Simulation summary

LaInBi (space group I41md)
functional: revPBE
ΔH$_{f}$: -0.46 eV atom⁻¹

Al$_{4}$TeSe$_{2}$S (space group P3m1, trigonal), +0.75% biaxial strain in the (0001) plane
functional: PBE+D3(BJ)
relative change in the (0001) interplanar spacing: -0.432 %

FePtPdNi (space group Pmm2, orthorhombic)
functional: MACE-MPA-0 (machine-learned potential)
ΔH$_{f}$: -0.13 eV atom⁻¹

fluorite hafnia
functional: r²SCAN+rVV10
average volume per atom: 10.6 A^3/atom
experimental value: volume 11.15 Å³/atom (diffraction)